Calculated properties

r2SCAN predicts that the point defect Mo_Ta[0] in Ta2Mo3 (I4/mmm) (25-atom cell, Mo-rich growth conditions) has a formation energy of -0.15 eV. LMBJ predicts that GaSO3H (P-1) (remark: doubtful) has a hole mass (harmonic mean over directions) of 4.342 m_e. PET-OMat-S (machine-learned potential) predicts that the point defect Mn_Ti in TiNbSi2As2 (P4mm) (1 in every 4 substituted) has a substitution energy of 1.74 eV. rVV10 gives the point defect Vac_Se[0] (site 3 of 9) in MoV4SSe9 (R3m) (relative to the pure elements, supercell of 45 atoms) a formation energy of 1.25 eV. LDA predicts that a (010)-oriented surface of K2SrCd2O4 (C2/m) (slab thickness = 7.4 Å) has a calculated smallest direct gap of 1.537 eV. PBEsol predicts that Co2NiCu3 (P3m1) has an elastic constant C13 of 112.0 GPa, an elastic constant C33 of 343.1 GPa, an elastic constant C44 of 58.97 GPa, a largest spin moment on one atom of 1.656 μB, a Poisson's ratio (Hill average) of 0.329 and a longitudinal speed of sound in a polycrystal of 5.648 km/s. HSE06+D3 predicts that a free-standing 2D crystal of Hf2TiS5Se (Cm) (1 layer thick) has a calculated band gap of 1.32 eV. HSE06 gives the (100) surface of V2Ni13 (P-1) (8.5 Å film) a work function of 4.50 eV. HSE06 predicts that Ga6N3P2As (Pm) has a density of states within about 0.4 eV of the Fermi level of 0.014 states/eV per atom. r2SCAN predicts that the point defect Li_Au (next to 10 Au and 2 Sn) in Au5Sn (R32) (1 in every 20 substituted) has a substitution energy of -1.40 eV. vdW-DF predicts that a (100)-oriented surface of K2MnI5 (I4mm) (slab thickness = 12.5 Å) has a magnetic moment of 0.50 μB per atom. HISS+SOC gives a film with its surfaces parallel to the (010) planes of Nb5Ni (approx. thickness: 13 Å, orientation: {110} (parent cubic basis), substitution: Ta for outermost Nb) a density of states within about 0.2 eV of the Fermi level of 0.863 states/eV per atom. WC predicts that a (100)-oriented surface of CoNiInSb (P21) (slab thickness = 14.6 Å) (remark: doubtful: it includes the strain energy of another functional's geometry) has a surface energy of 0.87 J/m². r2SCAN+rVV10 predicts that GeSb2Se4 (R3m) has a calculated band gap of 0.27 eV. HSE06+D3(BJ) gives YbOBr (P4/nmm) a volume of 18.4 Å³ per atom. In experiments on it, the volume is 19.84 Å³/atom (diffraction). PBEsol gives the point defect Ti_Zr[0] in ordered Hf0.5Zr0.5TiAs (I4mm) (calculated in a cell of 30 atoms) a density of states within about 0.4 eV of the Fermi level of 0.593 states/eV per atom. HSE06 gives a (11-20)-oriented surface of YNi2CuGa4 (R-3m) (slab thickness = 10.1 Å) a work function of 4.26 eV. r2SCAN gives the point defect B_C (site 1 of 4) in Si2C (Cm) (1 in every 12 substituted) (remark: doubtful) a substitution energy of -0.74 eV. rVV10 gives Mo3Se3STe2 (Cm) a bulk modulus of 47 GPa. optB88-vdW predicts that a (100)-oriented surface of BaRhPtIn2 (P4/nmm) (slab thickness = 4.6 Å) (remark: doubtful: it includes the strain energy of another functional's geometry) has a surface energy of 0.91 J/m². LDA gives the (100) surface of ZrTi3N4 (I4/mmm) (6.5 Å film) a density of states within about 0.2 eV of the Fermi level of 0.378 states/eV per atom. PET-MAD-S 1.6+D3(BJ) (machine-learned potential) gives a free-standing 2D crystal of α-ZrI2 (1 layer thick) a cleavage energy of 0.28 J/m². r2SCAN gives the point defect P_N (site 1 of 3) in Ta2Nb4CN5 (P-6m2) (1 in every 20 substituted) a lattice constant a of 2.984 Å, a lattice constant c of 17.36 Å, a mean distance from the doped site to its 6 nearest neighbours of 2.355 Å and a change in volume per atom of 2.047 %. PBEsol predicts that the (010) surface of Hf3BSe3 (P21/m) (5.3 Å film) has a surface energy of 1.77 J/m².